DFT results

crystal  space group  case  method  remark  result  experimental value
TaMnB2  Amm2, No. 38  -0.75% biaxial strain parallel to (010)  MACE-MPA-0 (machine-learned potential)  -  energy relative to the unstrained cell 1.569 meV/atom; mean in-plane stress, positive in tension -3.445 GPa  -
PbTiO3  P4mm, No. 99  +1.2% biaxial strain parallel to (100)  WC  -  volume 12.5 Å³ per atom  unstrained PbTiO3 (P4mm): volume 12.62 Å³/atom (298 K, diffraction)
GeScSbTe4  -  2D slab  DFT-PBE  -  formation energy -0.48 eV per atom  -
In2GaAlN4  Pm  +3% biaxial strain in the (010) plane  PBE0@PBE  -  computed band gap 2.05 eV  -
HfSi2O6  C222  -  DFT-PBE  doubtful  hole mass (harmonic mean over directions) 1.994 m_e  -
GeVCSn  P3m1, No. 156  -  DFT (LDA)  doubtful  formation energy 0.73 eV per atom  -
Al2NCl  -  2D slab  DFT-PBE  -  ionization energy 5.39 eV  -
EuSn3  P4/mmm, No. 123  -  DFT-PBE  -  magnetic moment 0.00 μB per atom  -
LaIn3  Pm-3m, No. 221  -  CHGNet 0.3.0 (machine-learned potential)  -  bulk modulus 45 GPa  -
PtS2  -  2D slab  DFT-PBE  -  electron affinity 4.61 eV  -
RbKMg2F6  P4/mmm, No. 123  -1.6% biaxial strain parallel to (001)  DFT-PBEsol  -  lattice constant a 3.956 Å; lattice constant c 8.127 Å; density 3.750 g/cm³; mean distance to the nearest neighbour 2.153 Å; shortest distance from K to its first shell of neighbours 2.797 Å; longest distance from K to its first shell of neighbours 2.805 Å  -
PdAuSn6Bi2  P2, No. 3  -1.2% biaxial strain parallel to (100)  DFT-PBEsol  -  longest distance from Pd to its first shell of neighbours 2.870 Å; strain normal to the (100) plane 1.392 %  -
SrRu2SnO6  P4/mmm  at 8 GPa  DFT (LDA)  -  lattice constant a 3.836 Å; lattice constant c 7.627 Å; density 7.463 g/cm³; mean distance to the nearest neighbour 2.067 Å  -
ordered CdS0.5Se0.5  P3m1, No. 156  -4.5% biaxial strain parallel to (0001)  DFT-PBE  -  energy relative to the unstrained cell 30.91 meV/atom; mean in-plane stress, positive in tension -4.020 GPa  -
HfNb3N4  Imm2, No. 44  -  DFT-PBEsol  -  volume 10.6 Å³ per atom  -
NiO  -  sheet  hybrid DFT (HSE06)  -  largest spin moment on one atom 0.917 μB  -
TiSSe  P-3m1, No. 164  -  DFT (LDA)  -  density of states within about 0.2 eV of the Fermi level 0.286 states/eV per atom  -
CoPt  Pmma, No. 51  -  DFT-PBEsol  -  density of states within about 0.2 eV of the Fermi level 1.047 states/eV per atom; mean Fermi velocity 3.170 10⁵ m/s; spin polarisation near the Fermi level -58.29 %; shear modulus (Hill average) 92.28 GPa; Young's modulus (Hill average) 246.7 GPa; largest spin moment on one atom 1.863 μB  CoPt (CuAuI type, P4/mmm): ordered moment 1.6 μB (for Co, ordered); CoPt (phase not stated): Young's modulus 196.13 GPa (tempered after quenching, partly ordered)
NaLaSn2O6  I-42m, No. 121  -  revPBE  doubtful: it includes the strain energy of another functional's geometry  formation energy -1.92 eV per atom  -
MnFe3Co4  Cm  +1.6% biaxial strain in the (001) plane  DFT-PBEsol  -  magnetic moment 2.14 μB per atom  -
CdVN2  R-3m, No. 166  in the unit cell of MnVN2  DFT-PBE  -  mean distance to the nearest neighbour 2.003 Å; mean distance from the Cd site to its 6 nearest neighbours 2.195 Å  -
Al2Cu  Immm, No. 71  -  MACE-MPA-0 (machine-learned potential)  -  volume 14.6 Å³ per atom  Al2Cu (I4/mcm): volume 14.96 Å³/atom (diffraction)
Lu3CuS3Te2  P-62m, No. 189  +3% equibiaxial strain in (10-10), other strain components zero  DFT-PBE  -  electron effective mass 0.52 electron masses  -
4H-SnS2  P6_3mc, No. 186  -  PBE+D3(BJ)  -  volume 22.6 Å³ per atom  -
Pt3Hg3ZnSn  Pmm2, No. 25  -  PET-OMat-S (machine-learned potential)  without LO-TO splitting  highest zone-center phonon 183 cm⁻¹  -
SnSi5C3Ge3  P3m1, No. 156  +1% strain along the [0001] axis, no transverse cell relaxation  DFT-PBE  -  mean distance to the nearest neighbour 2.090 Å; shortest distance from C to its first shell of neighbours 1.899 Å; longest distance from C to its first shell of neighbours 2.143 Å  -
LaYAl2O6  P4/mmm, No. 123  -  DFT (LDA)  without LO-TO splitting  highest zone-center phonon 819 cm⁻¹  -
HfVTe4  -  2D slab  hybrid DFT (HSE06)  -  magnetic moment 0.28 μB per atom  -
HfZrNiSi2  I-4m2  -  DFT-PBE  doubtful: it includes the strain energy of another functional's geometry  formation energy -0.41 eV per atom  -
WTeO6  P4/mmm, No. 123  -  DFT (LDA)  doubtful: it includes the strain energy of another functional's geometry  formation energy -1.71 eV per atom  -
ordered HgSe0.25Te0.75  R3m, No. 160  -3% biaxial strain parallel to (0001)  DFT-PBEsol  -  computed band gap 0.00 eV  -
zinc blende CdSe  F-43m, No. 216  -  DFT-PBE  -  computed smallest direct gap 0.464 eV  band gap 1.7 eV (zincblende, 300 K)